{"formula": "cubic Ti-Ir-Al compound TiIr₂Al", "sg": "No. 225", "xc": "PET-OMat-S (machine-learned potential)", "volume [Å³ per atom]": 14.5}
{"formula": "tetragonal YInP₂O₈", "sg": "No. 119", "xc": "LDA", "volume [Å³ per atom]": 11.1}
{"formula": "C49 HfSi2", "sg": "Cmcm", "case": "+1% biaxial strain in the (010) plane", "xc": "PET-OMat-S (machine-learned potential)", "volume [Å³ per atom]": 16.6, "experimental value": "unstrained HfSi2 (Cmcm): volume 16.23 Å³/atom (diffraction)"}
{"formula": "monoclinic PbSnSTe", "sg": "No. 10", "xc": "r2SCAN", "volume [Å³ per atom]": 29.4}
{"formula": "hexagonal MgMo₄AlC₂ (magnesium molybdenum aluminum carbide)", "sg": "No. 187", "xc": "r2SCAN", "volume [Å³ per atom]": 13.8}
{"formula": "orthorhombic InAlGa₂P₄ (indium aluminum gallium phosphide)", "sg": "No. 38", "xc": "r2SCAN", "volume [Å³ per atom]": 21.6}
{"formula": "tetragonal Sr₂NbO₄ (strontium niobium oxide)", "sg": "No. 139", "case": "external pressure of 5 GPa", "xc": "PBEsol", "volume [Å³ per atom]": 13.9}
{"formula": "MgNi3Ag2", "sg": "P-3m1", "xc": "PBEsol", "volume [Å³ per atom]": 13.4}
{"formula": "tetragonal InSb (indium antimonide)", "sg": "No. 129", "xc": "r2SCAN", "remark": "doubtful: it relaxed to a cell whose proportions differ from the given one's by over 8%", "volume [Å³ per atom]": 30.0, "experimental value": "InSb (F-43m): volume 34.12 Å³/atom (diffraction)"}
{"formula": "chalcopyrite AgTlSe₂", "case": "-1.5% biaxial strain parallel to (100)", "xc": "HSE06", "volume [Å³ per atom]": 29.0, "experimental value": "unstrained AgTlSe2 (P-31m): volume 28.01 Å³/atom (diffraction)"}
{"formula": "hexagonal Sc₂PBi", "sg": "No. 194", "case": "external pressure of 1.5 GPa", "xc": "r2SCAN", "volume [Å³ per atom]": 22.2}
{"formula": "tetragonal MgSO₄", "sg": "No. 82", "case": "+0.5% uniaxial strain parallel to [001]", "xc": "PET-OMat-S (machine-learned potential)", "volume [Å³ per atom]": 17.8, "experimental value": "unstrained MgSO4 (Pnma): volume 11.30 Å³/atom (4 K, diffraction)"}
{"formula": "tetragonal Ag₄SnSb (silver tin antimonide)", "sg": "No. 123", "xc": "r2SCAN", "volume [Å³ per atom]": 20.4}
{"formula": "orthorhombic La-Pd-Cu compound LaPd₄Cu", "sg": "No. 65", "xc": "PBEsol", "volume [Å³ per atom]": 17.3}
{"formula": "monoclinic Mg-Ag-Zn-Hg compound Mg₂AgZnHg₂", "sg": "No. 12", "xc": "HSE06", "volume [Å³ per atom]": 20.2}
{"formula": "rhombohedral AgRhSe₂ (silver rhodium selenide)", "sg": "No. 166", "xc": "LDA", "volume [Å³ per atom]": 18.1}